* La3Si2 (P4/mbm, #127): r²SCANh a-axis length 7.967 Å, length of lattice vector c 4.478 Å [experiment: a = 7.87, c = 4.5 Å]
* rock-salt lead selenide: r²SCAN formation enthalpy -0.68 eV per atom [experiment: formation enthalpy -23.8 kcal/mol (NaCl type, 298 K)]
* cesium silver bismuth chloride double perovskite, at the r2SCAN+rVV10 geometry: LC-ωPBE theoretical energy gap 7.44 eV [experiment: band gap 2.77 eV (cubic double perovskite, powder, optical absorption)]
* Cd4As2Br3 (Pa-3, #205), at the r2SCAN+rVV10 geometry: HSE06 with spin-orbit coupling theoretical energy gap 1.88 eV
* L12 Pt3Lu (Pm-3m, #221): r²SCAN0 mean atomic volume 16.4 Å³/atom [experiment: volume 16.33 Å³/atom (diffraction)]
* laurite (ruthenium disulfide): BEEF-vdW formation enthalpy -0.51 eV per atom [experiment: formation enthalpy -206 kJ/mol (298 K)]
* tetragonal potassium superoxide: vdW-DF3-opt2 net spin moment 0.33 μ_B/atom
* alpha-cobalt iodide: B3LYP (remark: it relaxed far from the starting structure) theoretical smallest direct band-gap energy E_g,dir 2.89 eV
* Rh2Si (Pnma, #62): r²SCAN0 net spin moment 0.18 μ_B/atom
* CaAl4O7 (C2/c): AM05 a-axis length 12.927 Å, lattice parameter b 8.921 Å, length of lattice vector c 5.449 Å, β 106.97 deg [experiment: a = 12.894, b = 8.89, c = 5.449 Å (powder, X-ray diffraction, on the paper's own axes)]
* cubic Laves phase cerium dialuminide: B3LYP formation enthalpy -0.61 eV per atom [experiment: formation enthalpy -150 kJ/mol (powder, 300 K, direct isoperibol calorimetry)]
* Cu2O(SO4) (C2/m): optB86b-vdW (remark: in its own antiferromagnetic order) net spin moment 0.00 μ_B/atom [experiment: CuS0.5O2.5 (alloy, C2/m): saturation moment per atom 0.0575 μB (along b, 1.5 K, neutron diffraction)]
* B2 cobalt aluminide (Pm-3m, #221): revTPSS isotropic modulus of rigidity 136 GPa, isotropic Young's modulus 333 GPa, isotropic Poisson's ratio 0.221, C11 340 GPa, C12 129 GPa, C13 129 GPa [experiment: Young's modulus 300 GPa]
* V6O13 (hexavanadium tridecaoxide) (C2/m, #12): r²SCAN+D3 isotropic modulus of rigidity 75.4 GPa, isotropic Young's modulus 200 GPa, isotropic Poisson's ratio 0.325, C11 329 GPa, C12 164 GPa, C13 104 GPa
* Mn15Si26 (I-42d): rev-vdW-DF2 net spin moment 0.00 μ_B/atom
* Ba3ThSe7 (Imm2): optB88-vdW mean atomic volume 31.8 Å³/atom
* hcp dysprosium: PBE mean atomic volume 31.9 Å³/atom [experiment: volume 31.53 Å³/atom (49 K, diffraction)]
* B2 RuZr (Pm-3m, #221): r²SCANh a-axis length 3.255 Å [experiment: a = 3.253 Å (diffraction)]
* Mn2Al3Si3O11(OH)3 (P21/m): PBE0 theoretical smallest direct band-gap energy E_g,dir 5.94 eV
* 1T-vanadium diselenide: rev-vdW-DF2 (remark: the same as without the splitting, since it is a metal in rev-vdW-DF2) maximum Gamma-point phonon wavenumber with the LO-TO correction 336 cm⁻¹
* ErSi (erbium monosilicide) (Cmcm, #63): vdW-DF-cx formation enthalpy -0.89 eV per atom
* NiWO4 (nickel tungstate) (P2/c, #13), r2SCAN+U relaxed structure: GLLB-SC theoretical smallest direct band-gap energy E_g,dir 3.13 eV [experiment: NiWO4 (P2/c): smallest direct gap 3.0 eV (nanostructure, UV-Vis-NIR absorbance)]
* monoclinic CuO (C2/c): revPBE+D3 formation enthalpy -0.39 eV per atom [experiment: formation enthalpy -0.8043 eV/atom (monoclinic, 298 K)]
* bismite (bismuth(III) oxide): revPBE+D3 a-axis length 5.878 Å, lattice parameter b 8.074 Å, length of lattice vector c 7.460 Å, β 112.30 deg [experiment: a = 5.849, b = 8.164, c = 7.504 Å (alpha, monoclinic, 300 K, synchrotron powder XRD, on the paper's own axes)]